1. CaCuO2 [P4/mmm]: WC bulk modulus 136 GPa [lab value: bulk modulus 96 GPa]
2. ordered Si₀.₅Ge₀.₅ [P6₃/mmc], on the lattice of SiSn: SevenNet-l3i5 (machine-learned potential) bulk modulus 15 GPa
3. MoNiSiGe [Pmm2]: PET-OMat-S (machine-learned potential) bulk modulus 167 GPa
4. Ga₂NP [P3m1]: DFT-r2SCAN bulk modulus 116 GPa